ZnCd4Se5 in I-4 was studied in SCAN+rVV10, where its electron effective mass m* equals 0.09 m0.
Within r2SCAN, CoNb5Si2 in P-4m2 is found to have an E_form of -0.3 eV atom⁻¹.
FeSi4O4 in Cmmm was studied in rev-vdW-DF2, where its V/N equals 12 Å^3/atom.
WCaSrO5 in P1 was studied in HSE06, where its V/N equals 16 Å^3/atom.
Within PET-OMat-S (machine-learned potential), Ce2Pt4ZnSn3 in P-4m2 (-0.75% biaxial strain in the (110) plane) is found to have a total energy per atom referenced to zero strain of -0.023 meV atom⁻¹ and a mean in-plane normal stress in the tension-positive convention of -0.004 GPa.
Within HSE12s, Mg2Sc6O in Fm-3m (-4.5% biaxial strain in the (110) plane) is found to have a calculated band gap Eg of 0.0 eV.
Within LDA+U, WCuSe4 in P2/c is found to have a calculated band gap Eg of 0.0 eV.
Within SevenNet-l3i5 (machine-learned potential), perovskite KNiF3 in Pm-3m (+1.5% biaxial strain in the (001) plane) is found to have a total energy per atom referenced to zero strain of 2.789 meV atom⁻¹ and a mean in-plane normal stress in the tension-positive convention of 2.145 GPa.
Within PET-OMat-S (machine-learned potential), Mg2CaCs2Te4 in C2/m is found to have a frequency of the lowest Γ-point optical mode (negative values denote imaginary frequencies) of 36.80 cm⁻¹.
Ni5Sc4Y in P4/mmm was studied in MACE-MPA-0 (machine-learned potential), where its G_VRH equals 41.31 GPa, its E_Hill equals 109.1 GPa, its second-order elastic constant C11 equals 172.4 GPa, its second-order elastic constant C12 equals 65.99 GPa, its second-order elastic constant C13 equals 65.33 GPa and its second-order elastic constant C33 equals 174.0 GPa.
C6H8N2O2 in P2_1/c was studied in optB88-vdW (remark: doubtful: the cell may not be fully relaxed), where its electron effective mass m* equals 2.70 m0.
GaScBi2 in Ama2 was studied in PET-OMAD-S (machine-learned potential), where its E_form equals -0.1 eV atom⁻¹.
Within OFR2, Cs2PdNiH6 in P-3m1 is found to have an E_form of -0.2 eV atom⁻¹.
Within PBEsol, MgZn3Te4 in P3m1 (remark: without LO-TO splitting) is found to have an ω_max(Γ) of 282 cm⁻¹.
Within HSE06+D3(BJ), V2Sn2SSe7 in P3m1 is found to have a calculated band gap Eg of 0.0 eV.
Within r2SCAN+D3(BJ), AsSb in P6_3/mmc is found to have a density of 6.705 g/cm3, an average nearest-neighbor distance ⟨dNN⟩ of 2.910 Å, a lattice parameter a of 3.925 Å, a c of 7.301 Å and a minimum Sb–neighbor distance d_min of 2.910 Å. Measurements on AsSb (allemontite, R-3m) find a density of 6.277 g/cm³ (calculated from lattice constants, X-ray density).
ZrHfSeO5 in Pm was studied in HSE06+D3 (remark: doubtful), where its hole eff. mass (directional harmonic avg.) equals 0.661 m0.
Within rev-vdW-DF2, Ga5B2N5P2 in R3m (at the lattice parameters of Al5B2N5P2) is found to have a near-Fermi-level density of states (DOS, window half-width ≈ 0.4 eV) of 0.248 states/eV per atom.
Within HSE06, TiZrO4 in C2/m is found to have a calculated band gap Eg of 4.7 eV. Measurements on TiZrO4 (alloy, Pbcn) find a band gap of 3.65 eV (diffuse reflectance at room temperature).
PdPtCo6 in P4/mmm ([110] axis strained uniaxially by +2.4%) was studied in r2SCAN-L, where its near-Fermi-level density of states (DOS, window half-width ≈ 0.2 eV) equals 1.008 states/eV per atom, its electron spin polarization in an energy window around EF equals -72.29 % and its maximum site-projected spin moment equals 1.857 μ_B.
Within PBEsol, WNb6TaC4 in P3m1 (pressure: 4 GPa) is found to have a V/N of 13 Å^3/atom.
Cr2GaN in R3m (no spin) was studied in PBEsol, where its V/N equals 11 Å^3/atom.
Ga5P2AsSb2 in I-4m2 was studied in PET-OMat-S (machine-learned potential), where its V/N equals 25 Å^3/atom.
Y2FeC2 in C2/m (-3% biaxial strain in the (001) plane) was studied in r2SCAN, where its total magnetic moment per atom equals 0.2 Bohr magnetons per atom.